Q: What does mBEEF give for FeIr7 (Fm-3m) (remark: not the ground state)?
A: The electron spin polarization in an energy window around EF is 2.85 % and the largest local magnetic moment (spin contribution) is 3.415 μ_B.

Q: What does MACE-MPA-0 (machine-learned potential) give for rhombohedral GeSn8C (R3m, No. 160)?
A: The Hill shear modulus is 12.25 GPa, the Hill Young's modulus EH is 33.48 GPa, the elastic stiffness coefficient c11 is 56.86 GPa, the elastic stiffness coefficient c12 is 33.27 GPa, the elastic stiffness coefficient c13 is 30.35 GPa and the elastic stiffness coefficient c33 is 76.03 GPa.

Q: What does SevenNet-l3i5 (machine-learned potential) give for BeAu2I3Br (Cm) (remark: without LO-TO splitting)?
A: The highest Γ-point phonon frequency is 559 cm-1.

Task: estimate the r2SCAN meta-GGA result for ZnZr2N (R-3m).
Answer: resistivity ρ at 300 K 38.8 μΩ-cm

Task: estimate the DFT (PBEsol) result for MgSc2C (R-3m).
Answer: bulk resistivity × MFP, directional mean 16.68 10⁻¹⁶ Ω m², ρλ perpendicular to the c-axis 11.55 10⁻¹⁶ Ω m², c-axis resistivity–mean free path product 147.7 10⁻¹⁶ Ω m², Poisson's ratio (Hill) 0.249, longitudinal acoustic velocity (polycrystalline average) 6.523 km s⁻¹ and isotropic aggregate VS 3.769 km s⁻¹

Q: What does MS2 give for tetragonal WPt3 (I4/mmm, No. 139) (under 5 GPa)?
A: The DOS within ~0.2 eV of EF is 0.679 states/eV per atom and the Fermi-surface average of vF is 4.296 10⁵ m/s.

Task: estimate the MACE-MPA-0 (machine-learned potential) result for trigonal La2YO3 (P-3m1, No. 164) (-1.2% (0001) biaxial strain).
Answer: energy relative to the unstrained structure 3.268 meV per atom and average in-plane stress (σxx + σyy)/2 (tensile > 0) -2.765 GPa

Q: What does HSE06+D3 give for tetragonal Bi2OS2 (P4/nmm, No. 129) (+3% biaxial (110) strain at constant perpendicular cell length)?
A: The computed Eg is 1.27 eV.
Experimentally, Bi2OS2 (P4/nmm) has an optical gap of 0.99 eV (from a Tauc plot that assumes a direct transition, at an unstated temperature, by diffuse reflectance, on a powder).

Task: estimate the r2SCAN meta-GGA result for tetragonal Sr2NbO4 (I4/mmm, No. 139) (+2% axial strain along [110] at fixed cross-section).
Answer: mean nearest-neighbor separation 2.153 angstrom, shortest Sr–neighbor distance in the first coordination shell 2.434 angstrom and longest Sr–neighbour distance in the first coordination sphere 2.434 angstrom

Task: estimate the DFT (PBEsol) result for Sr2CrWO6 double perovskite (I4/m, No. 87).
Answer: lowest ω_opt(Γ) (< 0 if imaginary) 21.80 cm-1

Task: estimate the HSE06 hybrid DFT result for tetragonal ZrAuAg2 (I4/mmm, No. 139).
Answer: DOS within ~0.2 eV of EF 0.474 states/eV per atom and Fermi-surface average of vF 5.070 10⁵ m/s

Task: estimate the r2SCAN+D3(BJ) result for monoclinic HfTiS3Se (Cm, No. 8).
Answer: enthalpy of formation -1.66 eV atom⁻¹

Q: What does r2SCAN meta-GGA give for tetragonal Ti3InSi2 (P4/mmm, No. 123) (constrained to the Ti3InAl2 lattice)?
A: The DOS within ~0.2 eV of EF is 0.622 states/eV per atom, the ħω_p (directional average) is 3.751 eV, the ħω_p,ab is 4.243 eV, the intraband plasma energy for polarisation parallel to the c axis is 2.491 eV, the bulk resistivity × MFP, directional mean is 14.16 10⁻¹⁶ Ω m² and the ρλ perpendicular to the c-axis is 11.03 10⁻¹⁶ Ω m².

Task: estimate the rVV10 result for 1T-titanium(IV) sulfide (applied [1-100]–[11-20] shear of +2.4%) (remark: without LO-TO splitting).
Answer: highest Γ-point phonon frequency 349 cm-1

Task: estimate the DFT (PBEsol) result for Y2CS (P63/mmc).
Answer: bulk modulus B0 112 GPa

Task: estimate the HSE06 hybrid DFT result for monoclinic Sr4Br3Cl5 (Pm, No. 6).
Answer: maximum phonon frequency at Γ (simulation cell) 198.9 cm-1 and E_mix (ref. SrBr2 and SrCl2, both Pnma) 8.448 meV per atom

Task: estimate the PBEsol+D3(BJ) result for rhombohedral bismuth triselenide (R-3c, No. 167).
Answer: computed Eg 0.62 eV
Measurements on Bi2Se3 (tetradymite, R-3m) find a band gap of 0.27 eV (298 K).

Task: estimate the DFT (PBEsol) result for tetragonal Sr3La2O5Te (P4/mmm, No. 123).
Answer: enthalpy of formation -2.70 eV atom⁻¹

Q: What does HSE06 hybrid DFT give for orthorhombic Cr3Co6In2Ga (Immm, No. 71) (remark: doubtful)?
A: The enthalpy of formation is 0.03 eV atom⁻¹.

Task: estimate the vdW-DF result for cubic magnesium iron hexahydride (Fm-3m, No. 225).
Answer: computed minimum vertical band gap 2.058 eV

Q: What does r2SCAN meta-GGA give for indium(III) phosphide (remark: without LO-TO splitting)?
A: The highest Γ-point phonon frequency is 295 cm-1.
As measured, it has a highest zone-centre phonon of 306.9 cm⁻¹ (zinc blende (B3), confocal micro-Raman).

Task: estimate the SevenNet-0 (machine-learned potential) result for SrPdPt2O6 (Cmmm) (+1.5% biaxial strain in the (100) plane).
Answer: atomic volume 13.1 Å³ per atom

Task: estimate the HSE06 hybrid DFT result for trigonal MgHg3S4 (P3m1, No. 156) (applied [1-100]–[0001] shear of +6.75%).
Answer: computed minimum vertical band gap 0.945 eV, energy relative to the unstrained structure 5.688 meV per atom and stress in shear 1.077 GPa

Q: What does PET-OMat-S (machine-learned potential) give for tetragonal SrZrNi2 (P4/mmm, No. 123)?
A: The enthalpy of formation is -0.20 eV atom⁻¹.

Q: What does HSE06 hybrid DFT give for orthorhombic MgGe2O5 (Cmcm, No. 63)?
A: The enthalpy of formation is -1.94 eV atom⁻¹.

Task: estimate the PET-OMat-S (machine-learned potential) result for tetragonal Ru4CuAl5 (P4/mmm, No. 123).
Answer: bulk modulus B0 173 GPa

Task: estimate the PET-MAD-S 1.6 (machine-learned potential) result for C54 titanium digermanide (Fddd, No. 70) (-0.5% (001) biaxial strain) (remark: without LO-TO splitting).
Answer: highest Γ-point phonon frequency 306 cm-1

Q: What does DFT (PBEsol) give for hexagonal cobalt monoboride (P6_3/mmc, No. 194) (constrained to the IrB lattice) (remark: doubtful)?
A: The net spin moment is 0.00 Bohr magnetons per atom.

Task: estimate the HSE06 hybrid DFT result for tetragonal Ag2Cu2TiSe4 (I-42m, No. 121) (constrained to the Ag2Cu2TiS4 lattice).
Answer: lowest ω_opt(Γ) (< 0 if imaginary) 26.47 cm-1

Task: estimate the HSE06 hybrid DFT result for tetragonal Mg2ZrRh4Ge (P4/mmm, No. 123).
Answer: atomic volume 14.8 Å³ per atom

Task: estimate the DFT-LDA result for GaAs (P42/mnm) (+1.2% biaxial strain in the (001) plane) (remark: without LO-TO splitting).
Answer: highest Γ-point phonon frequency 282 cm-1
In experiments on unstrained GaAs (F-43m), the highest zone-centre phonon is 269.1 cm⁻¹ (polycrystal, 295 K, micro-Raman).

Task: estimate the DFT-LDA result for CsRbPtH2 (R3m).
Answer: computed minimum vertical band gap 2.473 eV